Calculated properties

formula  space group  system  functional  ΔH_f [eV/atom]  observed
luzonite-type Ga0.75Al0.25As  -  -  r2SCAN meta-GGA  -0.5  -
Nb12WC13  R-3  -  r2SCAN meta-GGA  -0.6  -
Mo3Au2Si6  Immm  -  r2SCAN meta-GGA  -0.3  -
SrThSc2PtGeN  P4/nmm  -  r2SCAN meta-GGA  -1.3  -
Hf14Os20CuGa11  I-4  no spin  r2SCAN meta-GGA  -0.5  -
WTeF4  I4mm  -  r²SCAN+rVV10  -2.1  -
RbPb2IBr4  I4/mcm  -  vdW-DF3-opt2  -1.1  -
MgTe6O13  R-3  -  r2SCAN meta-GGA  -1.3  formation enthalpy -2526 kJ/mol, or -1.309 eV per atom (at 298 K, by acid-solution calorimetry)
K3Y3AgMg4GaSe3S9  P1  -  r2SCAN meta-GGA  -1.7  -
FeAu  P4/nmm  -  r2SCAN meta-GGA  0.0  -
Pd2IrSiTe2  Pnma  -  r2SCAN meta-GGA  -0.4  -
GeSe  P213  -  r²SCAN+rVV10  -0.2  GeSe (Pnma): formation enthalpy -50.3 kJ/mol (298.15 K)
ordered In0.5Ga0.5Te  C2/c  -  r²SCAN+rVV10  -0.4  -
Cd5I8  P2/m  -  r²SCAN+rVV10  -0.6  -
CdIn3Ge3SbO14  R-3m  -  HSEsol  -1.7  -
La9GaSe11  C2  -  r²SCAN+rVV10  -2.2  -
Y7InN7  P4/mmm  -  r2SCAN meta-GGA  -1.8  -
ordered GaSe0.25S0.75  P6_3/mmc  -  HSE06 hybrid DFT  -0.7  -
RbAg2Se2  Cm  -  r2SCAN meta-GGA  -0.5  -
Zr2GeAsS4  P-3m1  no spin  HSE06 hybrid DFT  -1.3  -
BiHf3N2  P6_3/mmc  -  r2SCAN meta-GGA  -1.2  -
Cs2CuVTe4  Fddd  -  r²SCAN+rVV10  -0.8  -
Nd6Cu16Al7  Fm-3m  -  r2SCAN meta-GGA  -0.3  -
Rb3Ga6Ge7As4  F-43m  -  r²SCAN+rVV10  -0.3  -
Mg7Th2O11  P4/nmm  -  r²SCAN+U  -3.4  -
Gd3Si6N11  P4bm  -  r2SCAN meta-GGA  -1.5  -
Cd23PtSe24  C2/m  -  HSE06 hybrid DFT  -0.6  -
CsScThBTe2  P3m1  -  r2SCAN meta-GGA  -0.9  -
Hf5As2N4  R-3m  -  r2SCAN meta-GGA  -1.5  -
Ag16PbMg8Ge7Se32  P-4  -  HSEsol  -0.5  -
TlSbO4  P2/c  -  r2SCAN meta-GGA  -1.2  -
K2InCr2HfSe8  C2  -  r2SCAN meta-GGA  -1.1  -